Calculated properties

Heusler Cu2TiIn; r2SCAN meta-GGA; Drude plasma frequency 4.5 eV; rms electron speed at EF 0.50 ×10⁶ m/s; ħω_ln 14 meV; Allen–Dynes root-mean-square phonon frequency ω2 18 meV; EPC constant λ × second moment of the phonon energy ⟨ω²⟩ 90 meV²; phonon energy ħω where cumulative λ(ω) reaches λ/2 14 meV
Sr2PdPt2 [Immm]; PBEsol with spin–orbit coupling; plasma energy ħω_p along a 3.8 eV; b-axis plasma energy 3.1 eV; ωp (E ∥ c) 2.4 eV
La3Ga4Cl [I4/mcm]; r2SCAN meta-GGA; plasma energy ħω_p along a 2.5 eV; ωp (E ∥ c) 2.8 eV
PtZn3 [I4/mmm]; r2SCAN meta-GGA; Drude plasma frequency 6.8 eV; rms electron speed at EF 1.07 ×10⁶ m/s; N(EF) for both spins 0.21 per eV per atom; electron–phonon coupling constant λ 0.37; electron–phonon transport coupling constant λtr 0.41; phonon energy at which the cumulative transport electron-phonon coupling reaches half its total 9.5 meV
tetragonal ZrH2; r2SCAN meta-GGA; plasma energy ħω_p along a 3.7 eV; ωp (E ∥ c) 3.8 eV
Y3NiPt2Zn3 [P-62m]; PBEsol with spin–orbit coupling; plasma energy ħω_p along a 2.9 eV; ωp (E ∥ c) 4.6 eV
Hf2Ni [I4/mcm]; r2SCAN meta-GGA; Drude plasma frequency 2.0 eV; rms electron speed at EF 0.24 ×10⁶ m/s; N(EF) for both spins 0.48 per eV per atom; electron–phonon coupling constant λ 0.35; electron–phonon transport coupling constant λtr 0.36; phonon energy at which the cumulative transport electron-phonon coupling reaches half its total 10 meV
Mg2Pt5B [I4mm]; r2SCAN meta-GGA; Drude plasma frequency 4.3 eV; rms electron speed at EF 0.55 ×10⁶ m/s; N(EF) for both spins 0.36 per eV per atom; electron–phonon coupling constant λ 0.21; electron–phonon transport coupling constant λtr 0.23; phonon energy at which the cumulative transport electron-phonon coupling reaches half its total 10 meV
Ta2Ge [I4/mcm]; r2SCAN meta-GGA; Drude plasma frequency 3.8 eV; rms electron speed at EF 0.40 ×10⁶ m/s; N(EF) for both spins 0.58 per eV per atom; electron–phonon coupling constant λ 0.68; electron–phonon transport coupling constant λtr 0.70; phonon energy at which the cumulative transport electron-phonon coupling reaches half its total 12 meV
LaAgSb2 [P4/nmm]; PBEsol with spin–orbit coupling; plasma energy ħω_p along a 4.8 eV; ωp (E ∥ c) 1.5 eV [measured: plasma energy = 5.01 eV (single crystal, in the basal plane, 295 K, reflectivity)]
Y2CuAuAl6 [P4mm]; PBEsol with spin–orbit coupling; plasma energy ħω_p along a 4.4 eV; ωp (E ∥ c) 3.0 eV
GaAl2C [P6_3/mmc]; r2SCAN meta-GGA; Drude plasma frequency 5.6 eV; rms electron speed at EF 1.05 ×10⁶ m/s; N(EF) for both spins 0.15 per eV per atom; electron–phonon coupling constant λ 0.64; electron–phonon transport coupling constant λtr 0.55; phonon energy at which the cumulative transport electron-phonon coupling reaches half its total 9.7 meV
Sc2RuAg [P4/mmm]; r2SCAN meta-GGA; plasma energy ħω_p along a 4.2 eV; ωp (E ∥ c) 6.5 eV
Pd5TlP [P4/mmm]; PBEsol with spin–orbit coupling; Drude plasma frequency 3.2 eV; rms electron speed at EF 0.66 ×10⁶ m/s; ħω_ln 13 meV; Allen–Dynes root-mean-square phonon frequency ω2 18 meV; EPC constant λ × second moment of the phonon energy ⟨ω²⟩ 40 meV²; phonon energy ħω where cumulative λ(ω) reaches λ/2 13 meV
PtSi [Cmcm]; PBEsol with spin–orbit coupling; plasma energy ħω_p along a 3.3 eV; b-axis plasma energy 2.2 eV; ωp (E ∥ c) 3.4 eV [measured: PtSi (Pnma): plasma energy = 3.69 eV (film, IR ellipsometry)]
LiLaSn2 [Cmcm]; PBEsol with spin–orbit coupling; Drude plasma frequency 2.9 eV; rms electron speed at EF 0.52 ×10⁶ m/s; ħω_ln 8.5 meV; Allen–Dynes root-mean-square phonon frequency ω2 13 meV; EPC constant λ × second moment of the phonon energy ⟨ω²⟩ 60 meV²; phonon energy ħω where cumulative λ(ω) reaches λ/2 8.5 meV
Zr6N [P-31m]; r2SCAN meta-GGA; Drude plasma frequency 2.5 eV; rms electron speed at EF 0.24 ×10⁶ m/s; ħω_ln 17 meV; Allen–Dynes root-mean-square phonon frequency ω2 21 meV; EPC constant λ × second moment of the phonon energy ⟨ω²⟩ 250 meV²; phonon energy ħω where cumulative λ(ω) reaches λ/2 17 meV
NiAs-type PtSb; PBEsol with spin–orbit coupling; plasma energy ħω_p along a 6.2 eV; ωp (E ∥ c) 5.7 eV
antiperovskite Ni3CdN; r2SCAN meta-GGA; Drude plasma frequency 3.5 eV; rms electron speed at EF 0.33 ×10⁶ m/s; ħω_ln 15 meV; Allen–Dynes root-mean-square phonon frequency ω2 24 meV; EPC constant λ × second moment of the phonon energy ⟨ω²⟩ 450 meV²; phonon energy ħω where cumulative λ(ω) reaches λ/2 15 meV
ZrRhSi [Pnma]; r2SCAN meta-GGA; Drude plasma frequency 3.1 eV; rms electron speed at EF 0.31 ×10⁶ m/s; ħω_ln 19 meV; Allen–Dynes root-mean-square phonon frequency ω2 23 meV; EPC constant λ × second moment of the phonon energy ⟨ω²⟩ 300 meV²; phonon energy ħω where cumulative λ(ω) reaches λ/2 18 meV
TaNbC2 [P4/mmm]; r2SCAN meta-GGA; Drude plasma frequency 7.9 eV; rms electron speed at EF 0.91 ×10⁶ m/s; ħω_ln 23 meV; Allen–Dynes root-mean-square phonon frequency ω2 36 meV; EPC constant λ × second moment of the phonon energy ⟨ω²⟩ 1300 meV²; phonon energy ħω where cumulative λ(ω) reaches λ/2 18 meV
HfPdPtAu [I-4m2]; r2SCAN meta-GGA; plasma energy ħω_p along a 4.4 eV; ωp (E ∥ c) 5.5 eV
Mg2Rh4GaSn [P4/mmm]; r2SCAN meta-GGA; Drude plasma frequency 4.5 eV; rms electron speed at EF 0.70 ×10⁶ m/s; ħω_ln 18 meV; Allen–Dynes root-mean-square phonon frequency ω2 22 meV; EPC constant λ × second moment of the phonon energy ⟨ω²⟩ 33 meV²; phonon energy ħω where cumulative λ(ω) reaches λ/2 19 meV
HfGe [Fm-3m]; r2SCAN meta-GGA; Drude plasma frequency 3.3 eV; rms electron speed at EF 0.62 ×10⁶ m/s; ħω_ln 14 meV; Allen–Dynes root-mean-square phonon frequency ω2 19 meV; EPC constant λ × second moment of the phonon energy ⟨ω²⟩ 79 meV²; phonon energy ħω where cumulative λ(ω) reaches λ/2 13 meV
LaSbTe [P4/nmm]; PBEsol with spin–orbit coupling; Drude plasma frequency 4.3 eV; rms electron speed at EF 0.88 ×10⁶ m/s; N(EF) for both spins 0.27 per eV per atom; electron–phonon coupling constant λ 0.38; electron–phonon transport coupling constant λtr 0.60; phonon energy at which the cumulative transport electron-phonon coupling reaches half its total 11 meV
MnAu4 [I4/m]; GGA-PBEsol; majority-spin plasma energy 5.8 eV; majority-spin density of states at the Fermi level 0.15 per eV per atom; electron-phonon coupling strength in the majority-spin channel 0.14; majority-spin transport electron-phonon coupling constant 0.15; Drude plasma energy ħω_p in the minority-spin channel 3.1 eV; N(EF) for minority spin 0.18 per eV per atom
Pt2PdIn [P4/mmm]; PBEsol with spin–orbit coupling; Drude plasma frequency 4.0 eV; rms electron speed at EF 0.36 ×10⁶ m/s; N(EF) for both spins 0.78 per eV per atom; electron–phonon coupling constant λ 0.32; electron–phonon transport coupling constant λtr 0.34; phonon energy at which the cumulative transport electron-phonon coupling reaches half its total 11 meV
InZr3N2 [P6_3/mmc]; r2SCAN meta-GGA; Drude plasma frequency 2.7 eV; rms electron speed at EF 0.29 ×10⁶ m/s; N(EF) for both spins 0.50 per eV per atom; electron–phonon coupling constant λ 0.69; electron–phonon transport coupling constant λtr 0.71; phonon energy at which the cumulative transport electron-phonon coupling reaches half its total 22 meV
hexagonal close-packed Os; r2SCAN meta-GGA; Drude plasma frequency 8.6 eV; rms electron speed at EF 0.83 ×10⁶ m/s; N(EF) for both spins 0.57 per eV per atom; electron–phonon coupling constant λ 0.44; electron–phonon transport coupling constant λtr 0.49; phonon energy at which the cumulative transport electron-phonon coupling reaches half its total 20 meV [measured: electron–phonon coupling constant = 0.39 (by McMillan's formula)]
Co2FeGa [P4/mmm]; GGA-PBEsol; majority-spin plasma energy 4.0 eV; majority-spin density of states at the Fermi level 0.24 per eV per atom; electron-phonon coupling strength in the majority-spin channel 0.17; majority-spin transport electron-phonon coupling constant 0.20; Drude plasma energy ħω_p in the minority-spin channel 1.4 eV; N(EF) for minority spin 0.15 per eV per atom
Rh3Si4 [Pnma]; GGA-PBEsol; Drude plasma frequency 3.2 eV; rms electron speed at EF 0.66 ×10⁶ m/s; N(EF) for both spins 0.12 per eV per atom; electron–phonon coupling constant λ 0.23; electron–phonon transport coupling constant λtr 0.26; phonon energy at which the cumulative transport electron-phonon coupling reaches half its total 15 meV
SrPtGe [P2_13]; r2SCAN meta-GGA; Drude plasma frequency 2.7 eV; rms electron speed at EF 0.61 ×10⁶ m/s; N(EF) for both spins 0.18 per eV per atom; electron–phonon coupling constant λ 0.20; electron–phonon transport coupling constant λtr 0.18; phonon energy at which the cumulative transport electron-phonon coupling reaches half its total 12 meV